When Tl2As2SnS6 (P-3) is measured, the optical gap is 1.68 eV (at an unstated temperature, by diffuse reflectance).
Q: What does HSE06 give for Tl2As2SnS6 (P-3)?
A: The calculated widest gap near the Fermi level is 1.855 eV and the calculated gap between filled and empty levels is 1.855 eV.

Q: What does PBEsol give for a neutral Zr-on-Ti antisite (site 1 of 2) in Zr3Ti4N7 (C2/m) (42-atom cell)?
A: The density of states within about 0.4 eV of the Fermi level is 0.393 states/eV per atom.

Q: What does PBEsol give for a two-dimensional structure of ordered BiSbSe₀.₂₅S₀.₇₅Te₂ (remark: doubtful: the cell and its end members may not have kept one structure)?
A: The energy of mixing from BiSbSeTe2 and BiSbSTe2 as such sheets is -0.080 meV/atom.

Task: estimate the r2SCAN result for a (112̄0)-oriented Li₂F surface (P3̄m1) (4.3 Å film).
Answer: work function 2.6 eV

Task: estimate the rigid-ion Morse (force field) result for Si2GeO6 (C2).
Answer: volume 14 Å³/atom

Task: estimate the LDA result for Fe₃CoPtNi (P4mm).
Answer: density of states within about 0.4 eV of the Fermi level 1.027 states/eV per atom, spin polarisation near the Fermi level -46.63 % and largest spin moment on one atom 2.690 μB

Task: estimate the GLLB-SC result for a sheet of ZnCd3Se4 (I-42m) (1 layer).
Answer: calculated smallest direct gap 3.446 eV

Task: estimate the PBEsol result for HfZr3O8 (P1).
Answer: longitudinal speed of sound in a polycrystal 7.016 km/s, transverse speed of sound in a polycrystal 3.849 km/s and elastic Debye temperature 571.6 K

Q: What does PBE give for neutral interstitial Li in ordered CuIn₀.₅Al₀.₅O₂ (R3̄m) (32-atom cell)?
A: The largest shift of a host atom is 0.279 Å.

Q: What does r2SCAN give for In replacing Ge in Ti₃VSi₂Ge₂ (Pmmm) (1 in 8)?
A: The substitution energy is 1.2 eV.

Q: What does PBEsol give for a (112̄0)-oriented BeSiP₂ surface (R3m) (9.0 Å film)?
A: The mean distance to the nearest neighbour is 2.144 Å, the distance between the film's outermost nuclei is 7.759 Å and the shortest distance between two atoms is 2.061 Å.

Q: What does EAM (force field) give for W3Mo4 (C2/m) (remark: without LO-TO splitting)?
A: The top optical phonon is 270 cm-1.

Q: What does PET-MAD-S 1.6 (machine-learned potential) give for ordered InAs₀.₇₅Sb₀.₂₅ (P4̄3m)?
A: The shear modulus (Hill average) is 22.37 GPa, the Young's modulus (Hill average) is 58.63 GPa, the elastic constant C11 is 70.22 GPa, the elastic constant C12 is 42.23 GPa, the elastic constant C44 is 30.63 GPa and the Poisson's ratio (Hill average) is 0.310.

In experiments on bulk HfO2 (monoclinic, P21/c), the smallest direct gap is 5.61 eV (powder, 300 K, diffuse reflectance).
Q: What does HSE06@PBE give for a (001)-oriented hafnium(IV) oxide surface (Pbca) (10.2 Å film)?
A: The calculated smallest direct gap is 5.383 eV.

Measurements on InGaP2 (phase not stated) find a band gap of 1.83 eV (p-type).
Q: What does HSE06 give for a neutral P-on-In antisite in InGaP2 (Pmn21) (under -2.25% of biaxial strain in the (001) plane, 32-atom cell)?
A: The calculated widest gap near the Fermi level is 0.576 eV and the calculated gap between filled and empty levels is 0.555 eV.

Q: What does PET-OMat-S (machine-learned potential) give for ordered Ta₀.₅Nb₀.₅P (Imm2)?
A: The energy of formation is -1.0 eV/atom.

In experiments on K (Im-3m), the work function is 2.15 eV (mean of literature values).
Q: What does LDA give for a (001)-oriented body-centered cubic elemental potassium surface (7.8 Å film)?
A: The work function is 1.2 eV.

Task: estimate the PBEsol result for Cu replacing Ni (site 3 of 3) in PdNi₃Si₄ (Pm) (1 in 12).
Answer: substitution energy 1.2 eV

Q: What does PBEsol give for yttrium hafnate (C2/m)?
A: The mean distance from Y to its 6 nearest neighbours is 2.272 Å.

Q: What does PBEsol give for Ti₂AgCu (P4mm)?
A: The elastic constant C13 is 118.2 GPa, the elastic constant C33 is 183.6 GPa and the elastic constant C44 is 92.42 GPa.

Q: What does LDA give for a (010)-oriented Cu₂Al₅ surface (P1̄) (5.7 Å film)?
A: The calculated band gap is 0.0 eV.

Task: estimate the PBE result for a (001)-oriented cubic columbium carbide surface (6.7 Å film).
Answer: mean distance to the nearest neighbour 2.169 Å, distance between the film's outermost nuclei 4.608 Å and shortest distance between two atoms 2.090 Å

Task: estimate the PBEsol result for a (100)-oriented Hf₃Ge₂ surface (P4/mbm) (10.7 Å film).
Answer: density of states within about 0.2 eV of the Fermi level 0.868 states/eV per atom

Task: estimate the LDA result for ordered Hf₀.₅Zr₀.₅SnS₄ (Pm).
Answer: mean electron mass 0.70 m_e